Simulation summary

ZIF built from Zn nodes and linkers having H in position 2 and Br in positions 4 and 5
functional: PBE perturbation theory
refr. index: 1.486

Ba2MnNbO6 in I4/mmm
functional: r²SCAN
max. atomic moment: 3.24 μ_B
magnetic polarization J: 0.00 T
min(E_non-FM) − E_FM: -13 meV per magnetic atom

hexagonal K2SiF6 in P63mc, site: K1
functional: r2SCAN+U ΔSCF estimate
estimated depth of the Eu²⁺ 5d level below the conduction band minimum: 0.66 eV

ordered CuAlSe0.5S1.5 in Pm
functional: r2SCAN+rVV10
atomic volume: 19 Å^3/atom

PtBe in P6_3/mmc
functional: PBE
formation energy from the elements: -0.5 eV per atom

Ni2Cu3Zn in P4mm
functional: r²SCAN
D_calc: 9.09 g/cm^3
signed distance to the hull of all other phases (positive above): 52 meV per atom
cohesive energy (E_coh): 3.78 eV per atom
N(E_F): 0.75 per eV per atom

ErThAl4 in P6/mmm
functional: r²SCAN
remark: 4f levels left out
computed band gap: 0.0 eV

ZnSnF6 (zinc hexafluorostannate) in R-3
functional: HSE06
computed direct gap E_g^dir: 6.40 eV

Sr2AlH4I3 in P2_1
functional: r2SCAN+rVV10
atomic volume: 27 Å^3/atom

CsPt2Ge2 in I4/mmm
functional: PBE
D_calc: 7.86 g/cm^3
signed distance to the hull of all other phases (positive above): 140 meV per atom
cohesive energy (E_coh): 4.16 eV per atom
N(E_F): 0.47 per eV per atom

Ba2Si5N8 in Pmn2_1, interstitial H atom (H_{i})
functional: r2SCAN, against HSE06's band edges
position of the defect's donor level below E_CBM: 1.50 eV
acceptor ionization energy: 2.62 eV
deepest defect transition level, from the nearer of the VBM and CBM: 1.50 eV

A15 V3Pt in Pm-3n
functional: PBE
net spin moment: 0.0 μ_B/atom

CuAlGeTe4 in I-4
functional: r2SCAN+rVV10
D_calc: 5.41 g/cm^3
signed distance to the hull of all other phases (positive above): 1 meV per atom
cohesive energy (E_coh): 3.38 eV per atom

marcasite-type ruthenium diarsenide in Pnnm, (110) face
functional: r2SCAN+rVV10
E_surf: 1.8 J m⁻²

RbNbO(SO4)2 in Pnma, P substituting for S (P_{S})
functional: the study of a defect (r2SCAN, along one configuration coordinate)
Huang-Rhys factor of the defect: 17.0

CeFeGe3 in I4mm
functional: r²SCAN
net spin moment: 0.0 μ_B/atom

HgZr2TiS6 in R-3m
functional: r²SCAN
net spin moment: 0.0 μ_B/atom

GaSb, doped with 10^20.03 cm⁻³ Zn, grown at 675 °C with anion share 0.85 and 10^−3 bar of hydrogen, annealed at 400 °C
functional: our DFT code (r2SCAN)
remark: in holes, at the solubility limit
log10 of the maximum achievable doping in cm⁻³: 20.79

LiBa2LuSi2 in Pccm
functional: r2SCAN+rVV10
D_calc: 4.83 g/cm^3
signed distance to the hull of all other phases (positive above): 21 meV per atom
cohesive energy (E_coh): 3.91 eV per atom
N(E_F): 0.03 per eV per atom

SrZnF4 in Cmc2_1
functional: r²SCAN
atomic volume: 14 Å^3/atom
measured: SrZnF4 (I41/a): volume 14.42 Å³/atom (diffraction)

TlTcO4Cl2 in I-4
functional: r2SCAN+rVV10
net spin moment: 0.0 μ_B/atom

HfN electrode on a bilayer dielectric of 2.6-nm-thick HfO2 and 0.5-nm-thick SiO2 with 1 carbon and 2 nitrogen atoms in the oxygen plane, 3 gallium in the contact plane and 3 carbon plus 1 unoccupied site(s) in the second plane
functional: PBEsol rigid separation
work of separation: 6.35 J m⁻²

Si: silicon with 3 Si added, in charge state +2, structure 7e4287
functional: our DFT code (PBEsol)
relative energy (starting structure = 0): -0.75 eV

Cs3BrCl2 in P4/mmm
functional: r²SCAN
ε_∞ (r2SCAN): 2.83

Rh2GaSn3 in Cmmm
functional: r²SCAN
formation energy from the elements: -0.4 eV per atom

CaGeCl4 in P2/c
functional: vdW-DF-cx
formation energy from the elements: -1.7 eV per atom

RbLaSe2 in R-3m
functional: r2SCAN+rVV10
atomic volume: 34 Å^3/atom
measured: volume 33.60 Å³/atom (153 K, diffraction)

α-lithium gallate in R-3m
functional: r²SCAN
D_calc: 5.13 g/cm^3
signed distance to the hull of all other phases (positive above): 38 meV per atom
cohesive energy (E_coh): 4.70 eV per atom
measured: LiGaO2 (orthorhombic, class 2mm, Pna21): density 4.19 g/cm³

Ti4NbTe4 in I4/m
functional: r²SCAN
D_calc: 6.68 g/cm^3
signed distance to the hull of all other phases (positive above): -51 meV per atom
cohesive energy (E_coh): 4.58 eV per atom
N(E_F): 0.63 per eV per atom

Bi3O3SBr in Pmn2_1
functional: r2SCAN+D4
D_calc: 8.56 g/cm^3
signed distance to the hull of all other phases (positive above): 2 meV per atom

Cs2KYCl6 doped with trivalent chromium at an applied pressure of 1 GPa
functional: our DFT code and PySCF (cRPA)
E(²E): 1.265 eV
⁴T_2 absorption energy: 1.142 eV
Stokes shift of the ⁴T_2 band: 0.205 eV
emission photon energy: 0.9372 eV

AlRh3Te6 in R-3
functional: r²SCAN
formation energy from the elements: -0.4 eV per atom